Calculated properties

HSE06 predicts that Cd2Zn2STe3 (space group R3m) (on the lattice of Mg2Zn2STe3) has a mean nearest-neighbour (NN) spacing of 2.601 Å and an avg. NN distance at the Cd site (4 neighbors) of 2.723 Å. BEEF-vdW gives iron magnesium germanide (FeMg6Ge2) (space group #189) (-1.5% equibiaxial strain in (11-20)) a magnetic moment of 0.2 μ_B/atom. HSE06 predicts that Ag3InP2O8 (space group #12) (+1.5% equibiaxial strain in (001)) has an electron effective mass m* of 0.42 m0. PBEsol predicts that SrPd2CdAl (space group I-4m2) has a calculated band gap Eg of 0.0 eV. DD-RSH-CAM gives CO2 (space group #62) a calculated band gap Eg of 12.4 eV. HSE06 gives the Cu-Fe-Ni-Pd compound Cu3Fe7Ni2Pd2 (space group #99) (remark: doubtful: it includes the strain energy of another functional's geometry) a ΔHf of 0.0 eV/atom. PBEsol predicts that the Fe-Co-Pd compound FeCoPd2 (space group #156) has a lattice parameter along the a axis of 2.680 Å, a length of lattice vector c of 8.355 Å, a density ρ of 10.47 g/cm^3 and a mean nearest-neighbour (NN) spacing of 2.493 Å. GFN1-xTB (tight binding) gives AlB4N5 (space group #119) (-0.5% equibiaxial strain in (100)) (remark: doubtful) a directionally averaged hole effective mass (harmonic mean) of 2.001 m0. Experiment gives ZnTe (F-43m) an electron mass of 0.13 m_e. MS2 predicts that zinc telluride (ZnTe) (space group #160) has an electron effective mass m* of 0.11 m0. PBEsol gives cesium sodium gold antimonide (CsNa2Au3Sb2) (space group #166) an extinction coefficient k at 193 nm of 1.314. PBEsol gives gallium sulfide (Ga2S3) (space group #109) (under uniaxial strain of +2% in the [001] direction, other dimensions fixed) an electron effective mass m* of 0.26 m0. PBEsol gives the Co-Ag-Cu-Al compound CoAgCu2Al6 (space group #156) an average DOS within approximately ±0.2 eV of the Fermi level of 0.196 states/eV per atom, a Hill-averaged shear modulus GH of 75.45 GPa, a VRH Young's modulus of 187.2 GPa, an elastic tensor component C11 of 215.3 GPa, an elastic tensor component C12 of 82.71 GPa and an elastic tensor component C13 of 53.29 GPa. LDA predicts that FeS6F2 (space group P-1) (spins alternating (001) planes) has a maximum spin magnetic moment on a single atom of 3.558 μB. r2SCAN predicts that gallium aluminum selenide (GaAlSe2) (space group #140) has a directionally averaged hole effective mass (harmonic mean) of 0.402 m0. HSE06 predicts that the Cs-Na-Mg-Pb compound CsNaMgPb (space group #40) (+0.75% [001] uniaxial strain) (remark: doubtful: the average over energy may be far from the value at the Fermi level itself, and can even change the other way) has an average DOS within approximately ±0.2 eV of the Fermi level of 0.208 states/eV per atom. PET-OMAD-S (machine-learned potential) predicts that Bi2InS4Cl (space group C2/m) has a B0 of 51 GPa. r2SCAN predicts that the Nb-W-Al compound Nb2WAl (space group #123) has a B0 of 191 GPa. Experimentally, CdO (Fm-3m) has a bulk modulus of 140 GPa. LDA gives cadmium oxide (CdO) (space group #225) a B0 of 165 GPa. r2SCAN predicts that potassium silver rhodium chloride (K2AgRhCl6) (space group #225) has an electron effective mass m* of 0.46 m0. Measurements on YSF (P63/mmc) find a volume of 19.75 Å³/atom (diffraction). CHGNet 0.3.0 (machine-learned potential) gives PbFCl-type YSF a volume of 16 Å³ per atom. Measurements on PdNiF6 (LiSbF6 type, R-3) find a saturation moment per atom of 0.177 μB (4.2 K, magnetization vs 1/H). LDA+U gives PdNiF6 (space group R-3) (spins parallel) a magnetic moment of 0.2 μ_B/atom. r2SCAN gives titanium rhodium cobalt germanide (TiRhCoGe) (space group #160) (remark: doubtful: it includes the strain energy of another functional's geometry) a ΔHf of -0.6 eV/atom. PBEsol predicts that the Fe-Pt-Co-Ni compound Fe5PtCoNi3 (space group #99) (+1.6% equibiaxial strain in (001)) has an εzz (z normal to the (001) plane) of -2.115 %. vdW-DF2 gives HfPt2S2Se4 (space group #156) a calculated band gap Eg of 0.5 eV.